Comparing methods with experiment: band gap

ScRu2 (P63/mmc): calculated: DFT-PBEsol 0.00 eV; DFT (r2SCAN) 0.00 eV; DFT-PBE 0.00 eV | expt.: 0 eV (C14, a metal, no gap)
sulvanite-type Cu3NbSe4: calculated: DFT-PBEsol 1.33 eV; rVV10 1.27 eV; DFT (LDA) 1.31 eV | expt.: 2.14 eV (powder, optical absorption); 2.17 eV (optical gap, from a Tauc plot for direct transitions, at an unstated temperature, by diffuse reflectance, on a powder); 2.13 eV (optical)
LuOs3B2 (P6/mmm): calculated: PW91 0.00 eV; DFT-PBE 0.00 eV; DFT-PBEsol 0.00 eV | expt.: 0 eV (a metal, no gap)
LaFe2P2 (I4/mmm): calculated: DFT (r2SCAN) 0.00 eV; RPBE 0.00 eV; DFT-PBE 0.00 eV | expt.: 0 eV (a metal, no gap)
Rb3NaMo2O8 (P-3m1): calculated: hybrid DFT (HSE06) 6.11 eV; DFT (r2SCAN) 5.00 eV | expt.: 4.84 eV (optical gap, UV-vis-NIR diffuse reflectance edge)
YbNi2 (Fd-3m): calculated: DFT (r2SCAN) 0.00 eV | expt.: 0 eV (a metal, no gap)
KCu4TeS2 (P4/mmm): calculated: DFT (r2SCAN) 0.00 eV | expt.: 0 eV (KCu4S3 type, metallic, no gap)
gamma-Li3PO4: calculated: DFT (r2SCAN) 6.70 eV; DFT (LDA) 5.91 eV; DFT-PBEsol 5.84 eV | expt.: 8.16 eV (optical gap, single crystal, 293 K, optical absorption edge at K = 100 cm-1); 8.0 eV (γ, single crystal)
cubic ZrB: calculated: DFT-PBE 0.00 eV; DFT (r2SCAN) 0.00 eV; DFT (LDA) 0.00 eV | expt.: 0 eV (cubic, a metal, no gap)
moschelite (HgI) (I4/mmm): calculated: GW (G0W0 from PBE) 2.36 eV; r2SCAN+D4 1.81 eV; WC 1.37 eV | expt.: 2.37 eV (at 300 K, by optical absorption, on a single crystal)
Sr3SiO (Pnma): calculated: DFT (LDA) 0.24 eV; DFT (r2SCAN) 0.56 eV; DFT-PBE 0.44 eV | expt.: 0.84 eV (powder, diffuse reflectance)
CeNi9In2 (P4/mbm): calculated: DFT (r2SCAN) 0.00 eV | expt.: 0 eV (a metal, no gap)
B1 NaI: calculated: PBE0 5.36 eV; DFT (LDA) 3.61 eV; GW (G0W0 from PBE) 5.64 eV | expt.: 5.9 eV; 5.8 eV
K3AgSn3Se8 (P4/nbm): calculated: DFT (r2SCAN) 1.50 eV; hybrid DFT (HSE06) 2.04 eV; r2SCAN+rVV10 1.46 eV | expt.: 1.8 eV
Y3Ir2 (I4/mcm): calculated: DFT (r2SCAN) 0.00 eV | expt.: 0 eV (a metal, no gap)
CeCoGe3 (I4mm): calculated: DFT (LDA) 0.00 eV; hybrid DFT (HSE06) 0.00 eV; DFT-PBEsol 0.00 eV | expt.: 0 eV (BaNiSn3 type, a metal, no gap)